Simulation summary

compound	symmetry	case	method	remark	computed band-gap energy [eV]	measured
vacancy-ordered double perovskite Rb2SnCl6	Fm-3m	-	HSE	-	3.9	optical gap 4.42 eV (powder, diffuse reflectance)
rhombohedral DyAlCO	R-3m	-	HSE	4f levels left out	2.6	-
monoclinic CuNpS2	P21/c	-	r²SCAN	-	0.7	-
orthorhombic ZnSiAsP	I212121	-	HSE	-	1.8	-
triclinic LaCuW2O8	P-1	-	HSE	-	2.9	-
triclinic Sc3MoN4	P-1	start: HSE06	GW (G₀W₀@HSE06)	-	0.5	-
rhombohedral Ti4C3Bi	R-3m	-	r²SCAN	-	0.0	-
K3VO4	P213	-	HSE06 with spin-orbit coupling	-	5.7	-
LiHgI3	Cmc21	-	HSE	-	2.7	-
hexagonal Li3N	P63/mmc	-	HSE06+D3	-	2.3	Li3N (P6/mmm): band gap 2.2 eV (300 K)
tetragonal ErFe8Al4	I4/mmm	-	r²SCAN	4f levels left out	0.0	-
orthorhombic MgZn4O5	Cmc21	-	DD-r²SCANH with spin-orbit coupling	-	4.1	Zn0.8Mg0.2O (alloy, wurtzite, P63mc): optical gap 3.75 eV (film, 300 K, nominal composition, Mg fraction 0.1725 by EDX, Tauc plot of absorption)